{"formula": "cubic LaOF", "sg": "F-43m", "xc": "PBE", "volume [Å³ per atom]": 16, "experiment": "LaOF (R-3m): volume = 15.96 Å³/atom (diffraction)"}
{"formula": "SnGeSi6", "sg": "R3m", "xc": "r2SCAN", "volume [Å³ per atom]": 22}
{"formula": "B2 ScRu", "sg": "Pm-3m", "case": "at 6 GPa", "xc": "PBEsol", "volume [Å³ per atom]": 15, "experiment": "ScRu (Pm-3m) at ambient pressure: volume = 16.43 Å³/atom (diffraction)"}
{"formula": "Sc2TlPAs2", "sg": "P-6m2", "xc": "SevenNet-l3i5 (machine-learned potential)", "volume [Å³ per atom]": 27}
{"formula": "CdHgSe2", "sg": "P3m1", "case": "under 2 GPa", "xc": "PBE", "volume [Å³ per atom]": 29}
{"formula": "wurtzite AlN", "sg": "P63mc", "xc": "LDA", "volume [Å³ per atom]": 10, "experiment": "volume = 10.43 Å³/atom (diffraction)"}
{"formula": "Ca2SeSO6", "sg": "Pmn2_1", "xc": "PET-OMat-S+D3(BJ) (machine-learned potential)", "volume [Å³ per atom]": 14}
{"formula": "CdSrOS", "sg": "R3m", "case": "under 4 GPa", "xc": "SevenNet-0 (machine-learned potential)", "volume [Å³ per atom]": 19}
{"formula": "Sn3Si5", "sg": "P3m1", "xc": "GFN1-xTB (tight binding)", "volume [Å³ per atom]": 25}
{"formula": "CuGe2SnO5", "sg": "P3m1", "xc": "LDA", "remark": "doubtful: it relaxed to a cell whose proportions differ from the given one's by over 8%", "volume [Å³ per atom]": 13}
{"formula": "CuAu-ordered InGaP2", "xc": "GFN1-xTB (tight binding)", "volume [Å³ per atom]": 24}
{"formula": "Cu2InGaO4", "sg": "P-3m1", "case": "+1.2% uniaxial strain along [1-100]", "xc": "MACE-MPA-0 (machine-learned potential)", "volume [Å³ per atom]": 13}